Simulation summary

| Compound | Symmetry | Case | Theory | Result | experiment |
|---|---|---|---|---|---|
| Co₂GaNb₃ | No. 227 | - | PBE | lattice constant a 11.29 Å | - |
| BiSbSe3 | R3m | at 8 GPa | r2SCAN | lattice constant a 3.959 Å; lattice constant c 26.36 Å; density 7.905 g/cm³; mean distance to the nearest neighbour 2.795 Å | - |
| MnFe2CoB2 | Cm | - | PBEsol | lattice constant a 6.987 Å; lattice constant b 4.121 Å; lattice constant c 4.985 Å; density 8.014 g/cm³; mean distance to the nearest neighbour 2.106 Å; β of the conventional cell 134.5 ° | - |
| BGa₂InP₄ | No. 156 | P3m1 order with 40% unlike pairs | PBE | lattice constant a 3.788 Å; lattice constant c 12.73 Å; density 4.081 g/cm³; mean distance to the nearest neighbour 2.263 Å | - |
| Li2MnNbO4 | Imma | -0.75% biaxial strain in the (010) plane | PBE | lattice constant a 5.825 Å; lattice constant b 6.189 Å; lattice constant c 8.891 Å; density 4.678 g/cm³; mean distance to the nearest neighbour 2.082 Å; shortest distance from O to its first shell of neighbours 2.011 Å | - |
| MgMnO₆Zr₂ | No. 146 | - | PBE+U | lattice constant a 5.428 Å; lattice constant c 14.41 Å | - |
| Te | Pm-3m | at 1 GPa | PBEsol | lattice constant a 3.127 Å; density 6.929 g/cm³; mean distance to the nearest neighbour 3.127 Å; shortest distance from Te to its first shell of neighbours 3.127 Å; longest distance from Te to its first shell of neighbours 3.127 Å; change in volume -1.604 % | Te (hexagonal-rhombohedral, P3121) at ambient pressure: density = 6.24 g/cm³ (293 K) |
| GaIn₂O₆Sc | No. 146 | -2.4% uniaxial strain along [11-20] | LDA | lattice constant a 5.299 Å; lattice constant c 14.19 Å; density 6.471 g/cm³; mean distance to the nearest neighbour 2.003 Å; shortest distance from In to its first shell of neighbours 2.078 Å; longest distance from In to its first shell of neighbours 2.282 Å | - |
| pyrite-type SnO2 | Pa-3 | -2% biaxial strain in the (111) plane | PBE | lattice constant a 5.132 Å; density 7.410 g/cm³; mean distance to the nearest neighbour 2.082 Å; shortest distance from O to its first shell of neighbours 2.072 Å; longest distance from O to its first shell of neighbours 2.127 Å; strain normal to the (111) plane 1.496 % | unstrained SnO2 (cassiterite, P42/mnm): density = 7 g/cm³ (synthetic) |
| PtSi (platinum silicide) | No. 216 | at 12 GPa | PBEsol | lattice constant a 5.239 Å; density 10.31 g/cm³; mean distance to the nearest neighbour 2.269 Å | PtSi (orthorhombic, Pnma) at ambient pressure: density = 12.4 g/cm³ (298 K) |
| I₂SSb₂Se | No. 31 | -2% biaxial strain in the (001) plane | PBE+D3(BJ) | lattice constant a 4.000 Å; lattice constant b 8.376 Å; lattice constant c 10.46 Å; density 5.762 g/cm³; mean distance to the nearest neighbour 2.771 Å; shortest distance from I to its first shell of neighbours 3.128 Å | - |
| Al₂GaInN₄ | No. 156 | - | PBE | lattice constant a 3.255 Å; lattice constant c 10.64 Å; density 5.010 g/cm³; mean distance to the nearest neighbour 1.947 Å | - |
| B₃O₇PbV | No. 67 | - | PBE+U | lattice constant a 8.217 Å; lattice constant b 12.08 Å; lattice constant c 4.679 Å | - |
| PtS₆SnTa | No. 156 | -3% uniaxial strain along [1-100] | rev-vdW-DF2 | lattice constant a 3.465 Å; lattice constant c 17.12 Å; density 6.291 g/cm³; mean distance to the nearest neighbour 2.466 Å; shortest distance from Pt to its first shell of neighbours 2.376 Å; longest distance from Pt to its first shell of neighbours 2.393 Å | - |
| alpha-beryllium chloride | No. 72 | +4.5% uniaxial strain along [001] | r2SCAN+D3(BJ) | lattice constant a 5.178 Å; lattice constant b 9.490 Å; lattice constant c 5.435 Å; density 1.987 g/cm³; mean distance to the nearest neighbour 2.044 Å; shortest distance from Be to its first shell of neighbours 2.044 Å | BeCl2 (Ibam): a = 5.285, b = 9.807, c = 5.227 Å (diffraction, on the paper's own axes); unstrained BeCl2 (orthorhombic, Ibam): density = 1.9 g/cm³ |
| Bi₂Cr₄O₉ | No. 55 | - | PBE+U | lattice constant a 7.867 Å; lattice constant b 8.456 Å; lattice constant c 6.234 Å | - |
| Ba3Ti2SnO9 | Cmmm | -1% biaxial strain in the (001) plane | PBE | lattice constant a 5.703 Å; lattice constant b 17.11 Å; lattice constant c 4.118 Å; density 6.368 g/cm³; mean distance to the nearest neighbour 2.163 Å; shortest distance from Ti to its first shell of neighbours 1.967 Å | - |
| N₅Nb₂Ti₃ | No. 166 | - | PBE | lattice constant a 3.041 Å; lattice constant c 37.76 Å; density 6.582 g/cm³; mean distance to the nearest neighbour 2.149 Å; shortest distance from Nb to its first shell of neighbours 2.199 Å; longest distance from Nb to its first shell of neighbours 2.209 Å | - |
| CoAu3AgCd3 | P4mm | -1.6% uniaxial strain along [001] | PBE | lattice constant a 4.298 Å; lattice constant c 7.856 Å; density 12.53 g/cm³; mean distance to the nearest neighbour 2.868 Å; shortest distance from Co to its first shell of neighbours 2.794 Å; longest distance from Co to its first shell of neighbours 3.039 Å | - |
| O₂SnZn | No. 99 | at 2 GPa | rev-vdW-DF2 | lattice constant a 3.863 Å; lattice constant c 4.252 Å; density 5.656 g/cm³; mean distance to the nearest neighbour 2.067 Å; shortest distance from Sn to its first shell of neighbours 2.229 Å; longest distance from Sn to its first shell of neighbours 2.229 Å | - |
| La₂MgO₆Si | No. 123 | - | r2SCAN | lattice constant a 3.828 Å; lattice constant c 7.534 Å; density 6.410 g/cm³; mean distance to the nearest neighbour 1.985 Å | - |
| ordered MgSe₀.₇₅Te₀.₂₅ | No. 8 | - | PBEsol | lattice constant a 15.73 Å; lattice constant b 4.308 Å; lattice constant c 7.443 Å; density 3.445 g/cm³; mean distance to the nearest neighbour 2.597 Å; β of the conventional cell 118.1 ° | - |
| HLi₂N | No. 160 | - | r2SCAN | lattice constant a 3.561 Å; lattice constant c 8.975 Å; density 1.461 g/cm³; mean distance to the nearest neighbour 1.457 Å | HLi2N (phase not stated): density = 1.48 g/cm³ |
| HgMg₃STe₃ | No. 25 | +1% uniaxial strain along [100] | PBEsol | lattice constant a 4.497 Å; lattice constant b 8.961 Å; lattice constant c 6.139 Å; density 4.621 g/cm³; mean distance to the nearest neighbour 2.630 Å; shortest distance from S to its first shell of neighbours 2.445 Å | - |